First-principles data

Within r2SCAN, TlNi₃O₆ (C2/m) is found to have an elastic Debye temperature θ_D of 315.5 K.
Ba₄Au₃ (P-1) was studied in PBEsol (remark: doubtful: it relaxed to a cell whose proportions differ from the given one's by over 8%), where its elastic Debye temperature θ_D equals 109.7 K.
FeCoNi₃Pt₃ (C2/m) was studied in MACE-MPA-0 (machine-learned potential), where its elastic Debye temperature θ_D equals 375.0 K.
Within PBEsol, Ca₂LaY (P4mm) is found to have an elastic Debye temperature θ_D of 197.0 K.
Within PBEsol, La₈AgGa₂ (C2/m) is found to have an elastic Debye temperature θ_D of 133.1 K.
TaNbPt₄Al₁₀ (Cmmm) was studied in PET-OMat-S (machine-learned potential), where its elastic Debye temperature θ_D equals 324.9 K.
Within MACE-MPA-0 (machine-learned potential), Li₂Sn₃PbCl₁₀ (P1) is found to have an elastic Debye temperature θ_D of 123.2 K.
Rb₂Ga₂Se₃S (P1) was studied in PET-MAD-S 1.6 (machine-learned potential), where its elastic Debye temperature θ_D equals 154.8 K.
Within PBEsol, VMoFe₂ (P4/mmm) is found to have an elastic Debye temperature θ_D of 514.4 K.
BeAg₂SnS₄ (I-4) was studied in PBEsol, where its elastic Debye temperature θ_D equals 260.2 K.
Within PBEsol, PtPdAgB (R3m) is found to have an elastic Debye temperature θ_D of 229.2 K.
Within PBEsol, CsAsS₃ (Immm) is found to have an elastic Debye temperature θ_D of 120.4 K.
Pd₇Al₃ (C2/m) was studied in PBEsol, where its elastic Debye temperature θ_D equals 356.3 K.
Within SevenNet-l3i5 (machine-learned potential), Sc₂SiGeO₇ (Imma) is found to have an elastic Debye temperature θ_D of 795.5 K.
TiSi2 (P21/m) was studied in r2SCAN, where its elastic Debye temperature θ_D equals 719.6 K. Measurements on TiSi2 (Fddd) find a Debye temperature of 727 K (single crystal, from elastic constants, Hill average of Nakamura's measured single-crystal elastic constants).
YAlCO (P6₃mc) was studied in PBEsol, where its elastic Debye temperature θ_D equals 666.8 K.
Within PBEsol, Sc2SbSe (C2/m) is found to have an elastic Debye temperature θ_D of 340.1 K.
Within SevenNet-0 (machine-learned potential), BaSeAs₂O₈ (C2/m) is found to have an elastic Debye temperature θ_D of 236.6 K.
Cd₂Zn₂S₃Se (R3m) was studied in PBEsol, where its elastic Debye temperature θ_D equals 255.4 K.
Fe₃Co₆Ni₄Pd₂ (Cm) was studied in MACE-MPA-0 (machine-learned potential), where its elastic Debye temperature θ_D equals 433.0 K.
Within PBEsol, Sc3ZrO (Cm) is found to have an elastic Debye temperature θ_D of 418.5 K.
Ca₂BiPO₆ (Cmc2₁) was studied in PBEsol, where its elastic Debye temperature θ_D equals 349.4 K.
Within PBEsol, MgPt₂Al (P4/mmm) is found to have an elastic Debye temperature θ_D of 318.4 K.
BaPdNiGa (R3m) was studied in PBEsol, where its elastic Debye temperature θ_D equals 215.4 K.
Sc₄TiMnNi₆ (P-3m1) was studied in MACE-MPA-0 (machine-learned potential), where its elastic Debye temperature θ_D equals 383.6 K.
Mn₃FeBC₃ (Pm) was studied in MACE-MPA-0 (machine-learned potential), where its elastic Debye temperature θ_D equals 617.3 K.
TiTaNi2Al4 (Pmm2) was studied in r2SCAN, where its elastic Debye temperature θ_D equals 409.4 K.
Y₃RhNi (P2₁/m) was studied in PBEsol, where its elastic Debye temperature θ_D equals 214.2 K.
Within PBEsol, KIrS₂ (P-3m1) is found to have an elastic Debye temperature θ_D of 317.6 K.
Within HSE06, SrCaY₄O₈ (F-43m) is found to have an elastic Debye temperature θ_D of 428.1 K.
Within PBEsol, CaZrO3 (R3c) is found to have an elastic Debye temperature θ_D of 573.9 K.
Within PBEsol, NiSn2 (Pnma) is found to have an elastic Debye temperature θ_D of 222.6 K.